Within r2SCAN+rVV10, MgCdGe2P4(110) (I-4, no. 82) is found to have a surface energy γ of 0.9 J m-2.
Y2O2(O2) (P-3m1, no. 164) was studied in HSE06, where its calculated smallest direct gap equals 5.07 eV.
Within r²SCAN, MgZnTi2O6 (R3) is found to have a lattice thermal conductivity κa at 300 K from r2SCAN BTE calculations of 6.55 W m⁻¹ K⁻¹, a b-axis lattice thermal conductivity at 300 K from the Boltzmann transport equation with r2SCAN of 6.55 W m⁻¹ K⁻¹, a c-axis lattice thermal conductivity at 300 K from the Boltzmann transport equation with r2SCAN of 5.87 W m⁻¹ K⁻¹, a cutoff MFP giving half of the total lattice thermal conductivity at 300 K by the BTE with the r2SCAN meta-GGA of 49.6 nm, an average LTC at 300 K excluding isotope scattering, from r2SCAN Boltzmann transport calculations of 6.39 W m⁻¹ K⁻¹ and a 4ph scattering rate Γ_4ph normalised by the total rate for heat-carrying modes at 300 K (BTE with r2SCAN force constants) of 10.7 %.
Within Boltzmann equation in r2SCAN, Ga3AlN4 (Pmn21) (temperature: 300) is found to have an average lattice thermal conductivity at 300 K (r2SCAN) of 133.09 W m⁻¹ K⁻¹, a lattice contribution to the thermal conductivity along the least conducting axis at 300 K, calculated by solving the BTE with the r²SCAN functional of 129.87 W m⁻¹ K⁻¹, a max/min LTC anisotropy at 300 K (DFT-r2SCAN + BTE) of 1.06, a r2SCAN BTE mode-averaged phonon linewidth normalized by frequency at 300 K of 0.30 % and a wave-like tunneling fraction of the lattice thermal conductivity at 300 K from the Boltzmann transport equation with r2SCAN of 0.00 %.
Li3Nb7O19 (P63/m, no. 176) was studied in r2SCANh, of the electrons alone, at long wavelengths, where its optical birefringence equals 0.053 and its refractive index equals 2.321.
Ca4TiSn3Si4O20 (P-1, no. 2) was studied in HSE06, where its calculated bandgap energy equals 5.2 eV.
Ag2CdSiTe4(001) (I-42m, no. 121) was studied in r2SCAN+rVV10 (remark: may be polar), where its surface energy γ equals 0.8 J m-2.
ilmenite CdTiO3 (R-3) was studied in r²SCAN, where its V/N equals 12 Å³ per atom. Measurements on it find a volume of 11.85 Å³/atom (diffraction).
SiPN3 (P21) was studied in r²SCAN, where its V/N equals 11 Å³ per atom.
Within Boltzmann equation in r2SCAN, BaGa2B2O7 (Cmcm, no. 63) is found to have a wave-like tunneling fraction of the lattice thermal conductivity at 300 K from the Boltzmann transport equation with r2SCAN of 7.55 %, a max/min LTC anisotropy at 300 K (DFT-r2SCAN + BTE) of 1.44, a lattice thermal conductivity along the least conductive direction at 300 K (r2SCAN) of 3.32 W m⁻¹ K⁻¹, a r2SCAN BTE mode-averaged phonon linewidth normalized by frequency at 300 K of 2.43 % and a lattice thermal conductivity (κxx + κyy + κzz)/3 at 300 K (r2SCAN, BTE) of 4.11 W m⁻¹ K⁻¹.
Within Meep, on r2SCAN, NaTl-type LiCd is found to have a dense-line contrast of the mask of 96.0 % and a mask-induced best-focus difference between two pitches of 21.7 nm.
Ni7Sn8 (P2/m, no. 10) was studied in r²SCAN, where its calculated bandgap energy equals 0.0 eV.
Within an optimally tuned hybrid (PBE-based, with a spin-orbit correction), TlMgSbO4·6H2O (Pmn21, no. 31) is found to have an offset of the lowest direct gap above the band gap, calculated with the optimally tuned hybrid of 0.00 eV.
Within HSE06, BaLaCuS3 (Pnma, no. 62) is found to have a calculated smallest direct gap of 1.92 eV.
Au2S (Pn-3m) was studied in rev-vdW-DF2, where its E_form equals 0.0 eV per atom.
Cs2In4O7 (P-31m) was studied in r2SCAN+rVV10, where its compression modulus equals 108 GPa.
NbBr4(10-1) (C2/m, no. 12) was studied in r2SCAN+rVV10, where its surface energy γ equals 0.2 J m-2.
AlS (R3m, no. 160) was studied in rev-vdW-DF2, where its E_form equals -1.0 eV per atom.
ThAsTe (P4/nmm, no. 129) was studied in r2SCAN+rVV10, where its V/N equals 27 Å³ per atom.
Within r2SCAN+rVV10, La3RuAg (Pnma) is found to have a crystallographic density Dx of 7.25 g/cc, a formation energy ΔEcp relative to the most competing phases of -8 meV atom⁻¹, a cohesion energy of 4.79 eV per atom and a density of states at the Fermi energy of 0.89 per eV per atom.
Within r2SCANh, orthorhombic perovskite BaTiO3 is found to have a calculated bandgap energy of 3.5 eV. In experiments on BaTiO3 (P4mm), the band gap is 3.55 eV (polycrystal, optical band gap).
Within derived from AMSET without the carriers' screening of phonons (r2SCAN's bands fitted to HSE06's, with spin-orbit coupling), and from the phonons' Boltzmann equation (r2SCAN+rVV10), In2TeSe (P-6m2) is found to have a peak n-type ZT at 600 K with the lattice thermal conductivity scaled from 300 K of 0.114.
Ra2IrO5 (Pnma, no. 62) was studied in r²SCAN, where its rigidity modulus equals 45 GPa and its Young's modulus equals 114 GPa.
The (01-15) surface of Ho2RuZn3 (R-3m) was studied in r²SCAN, where its surface energy γ equals 1.5 J m-2.